Sr₃Al₂O₆ (I4/mmm) (+2.4% biaxial strain in the (100) plane, other dimensions held) was studied in r2SCAN meta-GGA, where its theoretical smallest direct gap equals 2.690 eV. When unstrained Sr3Al2O6 (Pa-3) is measured, the band gap is 6.3 eV.

Within SCAN, ordered AgAlS₁.₅Te₀.₅ (C2) (+0.8% uniaxial strain along [001]) is found to have a theoretical smallest direct gap of 2.023 eV.

Within r²SCAN+D3(BJ), Sr₄N₂HCl (R-3m) is found to have a theoretical smallest direct gap of 2.228 eV.

dolomite-type Mg₀.₅Cd₀.₅CO₃ (R-3) was studied in PBEsol+SOC, where its theoretical smallest direct gap equals 4.494 eV.

KHCl₂ (R-3m) (on the lattice of KHBr2) was studied in r2SCAN meta-GGA, where its theoretical smallest direct gap equals 5.859 eV.

LaGaN2 (P3121) was studied in mBJ, where its theoretical smallest direct gap equals 3.520 eV.

Mg₂CuAlTe₄ (I-42m) was studied in HSE06 hybrid DFT, where its theoretical smallest direct gap equals 2.519 eV and its hole mass (harmonic mean over directions) equals 0.572 m_e.

Within LDA (VWN), La4SiGeBr4 (P2/m) (+3.6% shear strain between [100] and [010]) is found to have a theoretical smallest direct gap of 0.248 eV.

LaAuSeSO₈ (P3m1) was studied in evGW@r²SCAN, where its theoretical smallest direct gap equals 5.193 eV.

Within r²SCAN+D3(BJ)-ATM, C17H15AsO4 (P1) is found to have a theoretical smallest direct gap of 3.245 eV.

GeAsSe (Pnna) was studied in CAM-B3LYP, where its theoretical smallest direct gap equals 5.239 eV.

C₁₀H₁₀Br₄ (P2₁/c) (at 2 GPa) was studied in HSE06+D3(BJ), where its theoretical smallest direct gap equals 3.811 eV.

LiBa4TaNb2O12 (I4/mmm) was studied in MN15, where its theoretical smallest direct gap equals 5.972 eV.

K₂CAs₂ (C2/m) was studied in HSE06 hybrid DFT, where its theoretical smallest direct gap equals 2.169 eV and its hole mass (harmonic mean over directions) equals 1.243 m_e.

SrAuSe₂ (C2/m) was studied in HSE06 hybrid DFT, where its theoretical smallest direct gap equals 1.539 eV.

Within DD-RSH-CAM, C12H12S4 (P21/c) (at 4 GPa) is found to have a theoretical smallest direct gap of 2.627 eV.

GeSe (P63mc) was studied in r²SCAN+rVV10, where its theoretical smallest direct gap equals 1.362 eV. In the lab, GeSe (Pnma) shows a smallest direct gap of 1.15 eV (single crystal, room-temperature absorption).

Within r²SCANh, ordered Ca₂Mg₀.₅Cd₀.₅PAs (Cm) (+1% biaxial strain in the (001) plane, other dimensions held) is found to have a theoretical smallest direct gap of 2.209 eV.

Within DFT-LDA, BiNbO₄ (Cmc2₁) (+2% uniaxial strain along [100]) is found to have a theoretical smallest direct gap of 2.738 eV. As measured, BiNbO4 (P-1) has an optical gap of 3.36 eV (at an unstated temperature, by diffuse reflectance, on a polycrystal).

ordered Si₀.₅Sn₀.₅ (I-4) (+0.8% biaxial strain in the (001) plane) was studied in HSE06 hybrid DFT, where its theoretical smallest direct gap equals 1.405 eV, its energy relative to the unstrained cell equals 1.240 meV/atom and its mean in-plane stress, positive in tension equals 0.909 GPa.

Within HSE03, Zn₄ScAlO₇ (P6₃/mmc) is found to have a theoretical smallest direct gap of 3.404 eV.

B₇NP₆ (I-4m2) (+3% biaxial strain in the (001) plane) was studied in HSEsol, where its theoretical smallest direct gap equals 1.183 eV.

HfGe₂Si₃N₈ (Pm) was studied in SCAN, where its theoretical smallest direct gap equals 3.013 eV.

Within r2SCAN meta-GGA, AgAuCdSiSe₄ (I-4) is found to have a theoretical smallest direct gap of 0.361 eV.

K3In2Br5 (I4/mmm) (-1.2% biaxial strain in the (100) plane) was studied in evGW@r²SCAN, where its theoretical smallest direct gap equals 3.481 eV.

CsMg3ZnPAs2 (Pmm2) (-0.5% biaxial strain in the (010) plane) was studied in HSE06 hybrid DFT, where its theoretical smallest direct gap equals 1.719 eV, its hole mass (harmonic mean over directions) equals 0.430 m_e and its median energy of the optical transitions equals 4.765 eV.

Within HSE06+D3, C₁₆H₂₄Cl₂N₂O₄ (P-1) is found to have a theoretical smallest direct gap of 2.596 eV.

CdSrSc₄O₈ (P-31m) was studied in HSE06 hybrid DFT, where its theoretical smallest direct gap equals 2.053 eV.

Sr₃Y₂Cu₂O₅Se₂ (I4/mmm) was studied in HSE06 hybrid DFT, where its theoretical smallest direct gap equals 2.349 eV.

ordered In₀.₁Ga₀.₁Al₀.₈As₀.₄P₀.₆ (Pm) was studied in evGW@r²SCAN, where its theoretical smallest direct gap equals 2.102 eV.

ordered Sn₀.₅Ge₀.₅O₂ (Cmmm) (+2.4% biaxial strain in the (100) plane, other dimensions held) was studied in sX-LDA, where its theoretical smallest direct gap equals 2.243 eV.

C₄H₅N₃Se (P-1) (on the lattice of C4H5N3S) was studied in HSE03+SOC, where its theoretical smallest direct gap equals 4.258 eV.